Calculated properties

With revTPSS, we obtain for Hf4AgGa in I422 a volume of 19.5 Å³ per atom.
With r²SCAN, we obtain for trigonal HgZn5Te6 in P3m1, #156 a volume of 29.7 Å³ per atom.
With evGW@r²SCAN, we obtain for monoclinic Ga2ScAsS3 in Cm, #8 a calculated band gap of 2.61 eV.
With r²SCAN, we obtain for gamma-trigermanium tetranitride in Fd-3m, #227 (pressurized to 5 GPa) a lowest optical phonon at the zone centre (negative if imaginary) of 158.6 cm⁻¹, a mean electronic relative permittivity of 6.173, a long-wavelength refractive index (mean over directions) of 2.485 and a birefringence (extraordinary less ordinary index) of 0.000. As measured, Ge3N4 (Fd-3m) at ambient pressure has a refractive index of 2.4 (Brillouin scattering combined with laser ultrasonics).
With LDA, we obtain for L12 CoPt3 a net magnetic moment of 0.63 μB per atom. In the lab, it shows a saturation moment per atom of 0.7 μB.
With HSE06, we obtain for tetragonal Mg3SnS4 in P4/mmm, #123 ([100]–[001] shear strain: +1.8%) (remark: without LO-TO splitting) a highest zone-center phonon frequency of 319 cm⁻¹.
Calculations on tetragonal CaAl3Au4 in P4/mmm, #123 with r²SCAN+D3(BJ)+SOC (remark: doubtful: it includes the strain energy of another functional's geometry) yield a formation energy of -0.43 eV per atom.
Calculations on tetragonal Rb2HgO2 in I4/mmm, #139 ((110) in-plane biaxial strain of -2%) with HSE06@PBE yield a calculated band gap of 3.62 eV.
Calculations on In4GaN5 in I-4 with PBEsol0+SOC yield a volume of 14.2 Å³ per atom.
With PET-MAD-S 1.6 (machine-learned potential), we obtain for Rb2PbCd2Se4 in C2/m a volume of 31.7 Å³ per atom.
With LAK, we obtain for orthorhombic HfTi2O in Cmmm, #65 a formation energy of -1.53 eV per atom.
Calculations on orthorhombic Al2Ga3N4P in Imm2, #44 with r²SCAN (remark: doubtful) yield a hole mass (harmonic mean over directions) of 0.378 m_e.
Calculations on tetragonal Y3PdAg2 in P4/mmm, #123 with PBEsol yield a volume of 22.2 Å³ per atom.
Calculations on MgYAlPb2 in P3m1 with LDA+U yield a density of states within about 0.2 eV of the Fermi level of 0.219 states/eV per atom.
Calculations on Mg3Ca in Pm-3m (on the lattice of Mg3Y) with r²SCAN yield a density of states within about 0.2 eV of the Fermi level of 0.561 states/eV per atom, a Drude plasma energy (mean over directions) of 6.447 eV and a resistivity times mean free path, ρλ (mean over directions) of 10.19 10⁻¹⁶ Ω m².
Calculations on orthorhombic GaAl3As3Sb in Amm2, #38 with MACE-MPA-0 (machine-learned potential) yield a shear modulus (Hill average) of 29.47 GPa, a Young's modulus (Hill average) of 76.95 GPa, a Poisson's ratio (Hill average) of 0.305, a Vickers hardness (empirical estimate) of 4.450 GPa, a longitudinal speed of sound in a polycrystal of 5.043 km/s and a transverse speed of sound in a polycrystal of 2.669 km/s.